## ZrSe2 (space group No. 187), 2D slab, 2-layer stack
HSE06+D3 results
computed smallest direct gap: 1.839 eV
observed: bulk ZrSe2 (P-3m1): smallest direct gap = 1.61 eV

## Bi2Sr4Rb2O9F (space group No. 47), mid pair
TPSSh results
remark: doubtful: the cell's symmetry or starting geometry may have kept it from a lower structure
computed gap between filled and empty levels: 0.318 eV

## Ga2In2PAs3 (space group No. 38), Pb(In) defect, 1 of 8 replaced
r²SCAN+rVV10 results
remark: doubtful: it includes the strain energy of another functional's geometry
substitution energy: 1.60 eV

## HgNaCsS2 (space group No. 12), neutral H(i) defect, supercell size: 30 atoms
r²SCAN+rVV10 results
computed widest gap near the Fermi level: 1.091 eV
computed gap between filled and empty levels: 0.596 eV

## IrNiSi (space group P4/nmm)
PBEsol+DMFT results
largest lasting moment of a d shell in the paramagnet: 0.090 μB
largest instantaneous moment of a d shell: 0.985 μB
mass enhancement of the quasiparticles: 1.147

## 2H-NiBaO3 (space group No. 194), Se(Ni) defect, 1 of 6 replaced
SCAN+rVV10 results
remark: doubtful: it includes the strain energy of another functional's geometry
substitution energy: 1.12 eV

## PdNF (space group No. 2), O(F) defect, 1 of 12 replaced
GGA-PBEsol results
substitution energy: 1.65 eV

## NiScMg, (001) thin film, ~8 Å thick, indexed on the ordered crystal's axes, outermost Mg replaced by Cd
HSEsol+SOC results
work function: 3.71 eV

## ZrP2O6F2 (space group P-3m1)
vdW-DF2 results
remark: doubtful: it relaxed to a cell whose proportions differ from the given one's by over 8%
hole mass (harmonic mean over directions): 2.132 m_e

## Cu3Ag(110) slab (space group No. 123), 5.7-Å-thick slab
LDA results
remark: doubtful: it includes the strain energy of another functional's geometry
surface energy: 1.90 J/m2

## Li4NbFe3O12 (space group P2), neutral Fe-on-Li antisite (site 4 of 4), 40-atom cell
HISS results
remark: not the ground state
computed widest gap near the Fermi level: 1.060 eV
computed gap between filled and empty levels: 1.060 eV
net spin moment of the cell: 23 μB
largest spin moment on one atom: 4.152 μB

## SnLiAs (space group No. 166), neutral V(Sn) defect, relative to the pure elements, supercell of 24 atoms
HSE06 results
remark: doubtful: it includes the strain energy of another functional's geometry
formation energy: 1.35 eV

## PtTa5(110) slab (space group No. 12), 6.3-Å-thick slab
HSE06 results
remark: doubtful: it includes the strain energy of another functional's geometry
surface energy: 2.98 J/m2

## Al2CuAgSe4 (space group No. 121)
GGA-PBEsol results
formation energy: -0.56 eV/atom

## cassiterite (SnO2), Se(O) defect, doped with 3.12% selenium
HSE06 results
lattice constant a: 4.814 Å
lattice constant c: 3.205 Å
mean distance from the doped site to its 3 nearest neighbours: 2.427 Å
change in volume per atom: 2.986 %

## SrLaGe4 (space group I-4m2), (100) surface, 4.5 Å film
HSE06 results
work function: 3.64 eV

## Al4RuMo (space group No. 65), Si(Al) defect (next to 9 Al, 2 Mo and 3 Ru), 1 of 24 replaced
r²SCAN results
lattice constant a: 4.512 Å
lattice constant b: 8.463 Å
lattice constant c: 4.521 Å
mean distance from the doped site to its 14 nearest neighbours: 2.827 Å
change in volume per atom: -0.426 %

## Sn2NaKCl6 (space group No. 146), neutral V(Cl) defect (site 1 of 2), supercell size: 30 atoms
HISS results
computed widest gap near the Fermi level: 2.091 eV
computed gap between filled and empty levels: 1.696 eV
net spin moment of the cell: 1 μB
largest spin moment on one atom: 0.281 μB

## HfGeO4 (space group No. 125)
TASK results
remark: doubtful
hole mass (harmonic mean over directions): 2.138 m_e

## BaSiTe3(010) slab (space group No. 2), 7.7-Å-thick slab
SCAN results
electron affinity: 3.75 eV

## Fe2YBSi(100) slab (space group No. 107), 3.7-Å-thick slab
HISS results
remark: doubtful: it includes the strain energy of another functional's geometry
surface energy: 1.65 J/m2

## Sn4NbS8Se2 (space group No. 164)
r²SCAN+D3(BJ) results
density of states within about 0.4 eV of the Fermi level: 0.171 states/eV per atom

## Zn2CaRb2SeS3 (space group No. 8)
HSE06 results
bulk modulus: 30 GPa

## CrRbCs2F6 (space group No. 225)
PET-OMat-S (machine-learned potential) results
shear modulus (Hill average): 14.00 GPa
Young's modulus (Hill average): 36.55 GPa
elastic constant C11: 64.23 GPa
elastic constant C12: 14.90 GPa
elastic constant C44: 9.40 GPa
highest zone-centre vibration of the computed cell: 499.7 cm⁻¹

## AuLaSi(11-20) slab (space group No. 187), 8.6-Å-thick slab
r²SCAN results
computed band gap: 0.00 eV

## GaAuCa2 (space group No. 38)
r²SCAN results
density of states within about 0.2 eV of the Fermi level: 0.771 states/eV per atom
mean Fermi velocity: 4.435 10⁵ m/s

## NiCo2Ru3(11-20) slab (space group No. 156), 6.6-Å-thick slab
r²SCAN results
remark: doubtful
surface energy: 2.79 J/m2

## Au5Ag2In6Sb2 (space group P1)
v2-sregTM results
density of states within about 0.4 eV of the Fermi level: 0.320 states/eV per atom

## GaCoMo (space group No. 107), neutral V(Ga) defect, relative to the pure elements, supercell of 27 atoms
GGA-PBEsol results
formation energy: 2.04 eV

## L12 Cu3Pt, Bi(Cu) defect, 1 of 24 replaced
rMS-RPBEl results
density of states within about 0.4 eV of the Fermi level: 0.347 states/eV per atom

## Ba2GeBi5 (space group I4mm), neutral Ge vacancy, 32-atom cell, from the pure elements
HSE06 results
remark: doubtful: it includes the strain energy of another functional's geometry
formation energy: -0.43 eV

## Au3Cu (space group R-3m)
r²SCAN results
lattice constant a: 2.878 Å
lattice constant c: 27.17 Å
density: 16.73 g/cm³
mean distance to the nearest neighbour: 2.708 Å
shortest distance between two atoms: 2.652 Å